First-principles data

compound; space group; experiment; functional; result
KAlO2; Fd-3m, #227; a = 7.69 Å (cubic, high-cristobalite related); PBEsol; "crystallographic density Dx 2.536 g/cm^3; nearest-neighbor distance averaged over all atoms 2.131 Å; a 8.009 Å; average distance from the K site to its 20 nearest neighbors 3.380 Å"
ordered Cd0.5Zn0.5Te; P3m1, #156; -; PBEsol; "crystallographic density Dx 5.798 g/cm^3; nearest-neighbor distance averaged over all atoms 2.679 Å; a 4.421 Å; unit-cell edge length c 7.325 Å; average distance from the Te site to its 4 nearest neighbors 2.723 Å"
Hg4P; R-3m, #166; -; PBEsol; "crystallographic density Dx 12.85 g/cm^3; nearest-neighbor distance averaged over all atoms 3.016 Å; a 3.016 Å; unit-cell edge length c 41.00 Å; average distance from the P site to its 12 nearest neighbors 3.041 Å"
Mo3Nb3CN5; P4mm, #99; -; PBEsol; "crystallographic density Dx 8.790 g/cm^3; nearest-neighbor distance averaged over all atoms 2.150 Å; a 3.017 Å; unit-cell edge length c 13.46 Å; average distance from the Mo site to its 6 nearest neighbors 2.178 Å"
Mg2TlAlBr8; Cmmm, #65; -; PBEsol; "crystallographic density Dx 4.402 g/cm^3; nearest-neighbor distance averaged over all atoms 2.625 Å; a 8.836 Å; lattice parameter b 9.310 Å; unit-cell edge length c 8.430 Å; d_avg (Br site to first-shell neighbours) 2.801 Å"
InYAlN3; P2_1, #4; -; PBEsol; "crystallographic density Dx 5.345 g/cm^3; nearest-neighbor distance averaged over all atoms 1.997 Å; a 6.045 Å; lattice parameter b 5.329 Å; unit-cell edge length c 6.055 Å; conventional-cell β 119.7 deg"
beta-Sn3N4; P6_3/m, #176; Sn3N4 (γ, spinel, Fd-3m): density 7.42 g/cm³; PBEsol; "crystallographic density Dx 5.933 g/cm^3; nearest-neighbor distance averaged over all atoms 2.026 Å; a 8.814 Å; unit-cell edge length c 3.429 Å; average distance from the Sn site to its 4 nearest neighbors 2.036 Å"
CuCo; P3m1, #156; -; PBE; "crystallographic density Dx 8.897 g/cm^3; nearest-neighbor distance averaged over all atoms 2.468 Å; a 2.519 Å; unit-cell edge length c 8.321 Å; average distance from the Cu site to its 12 nearest neighbors 2.549 Å"
ZnSnO2; P2_1/m, #11; -; r2SCAN+D3(BJ); "crystallographic density Dx 6.086 g/cm^3; nearest-neighbor distance averaged over all atoms 2.033 Å; a 4.789 Å; lattice parameter b 3.403 Å; unit-cell edge length c 7.360 Å; conventional-cell β 100.6 deg"
ScAl2B5As8; Cm, #8; -; r2SCAN; "crystallographic density Dx 4.531 g/cm^3; nearest-neighbor distance averaged over all atoms 2.182 Å; a 12.41 Å; lattice parameter b 7.330 Å; unit-cell edge length c 6.524 Å; conventional-cell β 111.8 deg"
cubic CaSnO3; -; "a = 3.945 Å (diffraction); CaSnO3 (perovskite type, Pnma): density 5.572 g/cm³ (X-ray cell volume)"; PBE; "crystallographic density Dx 5.107 g/cm^3; nearest-neighbor distance averaged over all atoms 2.202 Å; a 4.066 Å; average distance from the Ca site to its 12 nearest neighbors 2.875 Å"
4H-SiC; P6_3mc, #186; density 3.18 g/cm³ (4-layer polytype, ceramic, sintered, mixed 4H/6H, powder with 0.38 wt% O), a = 3.073, c = 10.05 Å (4H); PBEsol; "crystallographic density Dx 3.216 g/cm^3; nearest-neighbor distance averaged over all atoms 1.886 Å; a 3.080 Å; unit-cell edge length c 10.08 Å; shortest distance between silicon and a neighbouring atom 1.884 Å"
HfSiO4; P-42_1m, #113; HfSiO4 (hafnon, zircon type, I41/amd): density 6.976 g/cm³ (from X-ray cell); PBE; "crystallographic density Dx 7.284 g/cm^3; nearest-neighbor distance averaged over all atoms 1.847 Å; a 4.535 Å; unit-cell edge length c 5.997 Å; average distance from the Si site to its 6 nearest neighbors 1.842 Å"
TlAsF6; R-3, #148; -; PBE; "crystallographic density Dx 4.217 g/cm^3; nearest-neighbor distance averaged over all atoms 1.932 Å; average distance from the Tl site to its 6 nearest neighbors 2.927 Å"
TiMo2C3; P-6m2, #187; -; PBE; "crystallographic density Dx 7.277 g/cm^3; nearest-neighbor distance averaged over all atoms 2.178 Å; a 2.944 Å; unit-cell edge length c 16.77 Å; average distance from the Ti site to its 6 nearest neighbors 2.212 Å"
stishovite (SiO2); P4_2/mnm, #136; density 4.28 g/cm³ (stishovite, calculated from X-ray cell), a = 4.18, c = 2.67 Å (stishovite, 298 K); PBEsol; "crystallographic density Dx 4.228 g/cm^3; nearest-neighbor distance averaged over all atoms 1.768 Å; a 4.194 Å; unit-cell edge length c 2.683 Å; shortest distance between silicon and a neighbouring atom 1.768 Å"
ZrNb3O8; C222, #21; -; PBEsol; "crystallographic density Dx 5.647 g/cm^3; nearest-neighbor distance averaged over all atoms 2.008 Å; a 5.706 Å; lattice parameter b 8.987 Å; unit-cell edge length c 5.710 Å; average distance from the Nb site to its 6 nearest neighbors 2.046 Å"
HfTaSiGe; Pm, #6; -; PBEsol; "crystallographic density Dx 11.70 g/cm^3; nearest-neighbor distance averaged over all atoms 2.546 Å; a 5.131 Å; lattice parameter b 3.778 Å; unit-cell edge length c 7.210 Å; conventional-cell β 110.8 deg"
ordered Hg0.5Zn0.5Se; P3m1, #156; -; PBE; "crystallographic density Dx 6.497 g/cm^3; nearest-neighbor distance averaged over all atoms 2.549 Å; a 4.227 Å; unit-cell edge length c 7.001 Å; average distance from the Se site to its 4 nearest neighbors 2.605 Å"
cubic double perovskite Sr2NiWO6; -; Sr2NiWO6 (tetragonal double perovskite, I4/m): density 6.97 g/cm³ (powder, nanostructure, 292 K, X-ray density, nanocrystalline, 49 nm crystallites, XRD Rietveld refinement); PBEsol; "crystallographic density Dx 7.082 g/cm^3; nearest-neighbor distance averaged over all atoms 2.095 Å; a 7.840 Å; average distance from the Ni site to its 6 nearest neighbors 2.006 Å"
CuMnOS; Pm; -; PBEsol; "crystallographic density Dx 5.376 g/cm^3; nearest-neighbor distance averaged over all atoms 2.030 Å; a 5.476 Å; lattice parameter b 3.291 Å; unit-cell edge length c 5.709 Å; conventional-cell β 90.19 deg"
B2CTe; P3m1, #156; -; rev-vdW-DF2; "crystallographic density Dx 5.273 g/cm^3; nearest-neighbor distance averaged over all atoms 1.804 Å; a 3.081 Å; unit-cell edge length c 6.175 Å; average distance from the Te site to its 3 nearest neighbors 2.238 Å"
Hf2GeSiO8; I-4; -; PBE; "crystallographic density Dx 7.932 g/cm^3; nearest-neighbor distance averaged over all atoms 1.798 Å; a 4.819 Å; average distance from the Hf site to its 8 nearest neighbors 2.204 Å"
Be4AgZn; F-43m, #216; -; PBE; "crystallographic density Dx 5.542 g/cm^3; nearest-neighbor distance averaged over all atoms 2.357 Å; a 6.307 Å; average distance from the Ag site to its 16 nearest neighbors 2.644 Å"
NaCu7O4; C2/m; -; PBEsol; "crystallographic density Dx 5.521 g/cm^3; nearest-neighbor distance averaged over all atoms 1.850 Å; a 6.183 Å; lattice parameter b 5.952 Å; unit-cell edge length c 8.726 Å; conventional-cell β 94.97 deg"
KYCo2O6; P4/mmm; -; PBEsol; "crystallographic density Dx 5.460 g/cm^3; nearest-neighbor distance averaged over all atoms 1.998 Å; a 5.397 Å; unit-cell edge length c 3.569 Å; average distance from the Y site to its 8 nearest neighbors 2.453 Å"
alpha-Sc; -; density 2.989 g/cm³ (hexagonal close packed, 298 K), a = 3.308, c = 5.267 Å (hcp, 298 K); PBEsol; "crystallographic density Dx 3.155 g/cm^3; nearest-neighbor distance averaged over all atoms 3.168 Å; a 3.279 Å; unit-cell edge length c 5.080 Å; average distance from the Sc site to its 12 nearest neighbors 3.224 Å"
PtAgCuNi; Pmmm, #47; -; PBEsol; "crystallographic density Dx 13.29 g/cm^3; nearest-neighbor distance averaged over all atoms 2.586 Å; a 2.747 Å; lattice parameter b 4.382 Å; unit-cell edge length c 4.414 Å; average distance from the Ni site to its 12 nearest neighbors 2.705 Å"
rocksalt GeSe; -; "a = 5.73 Å (high-temperature cubic B1); GeSe (Pnma): density 5.6 g/cm³"; PBEsol; "crystallographic density Dx 5.873 g/cm^3; nearest-neighbor distance averaged over all atoms 2.778 Å; a 5.555 Å; average distance from the Ge site to its 6 nearest neighbors 2.778 Å"
MgZn2O3; P3m1, #156; -; PBE; "crystallographic density Dx 4.563 g/cm^3; nearest-neighbor distance averaged over all atoms 1.995 Å; a 3.271 Å; unit-cell edge length c 7.976 Å; average distance from the Mg site to its 4 nearest neighbors 1.988 Å"
Cd4SeTe3; I-42m; -; r2SCAN; "crystallographic density Dx 5.635 g/cm^3; nearest-neighbor distance averaged over all atoms 2.738 Å; a 6.455 Å; unit-cell edge length c 12.89 Å; average distance from the Cd site to its 4 nearest neighbors 2.795 Å"
PdZnPb2O6; R3, #146; -; PBE; "crystallographic density Dx 8.502 g/cm^3; nearest-neighbor distance averaged over all atoms 2.093 Å; a 5.614 Å; unit-cell edge length c 14.64 Å; average distance from the Pd site to its 6 nearest neighbors 2.051 Å"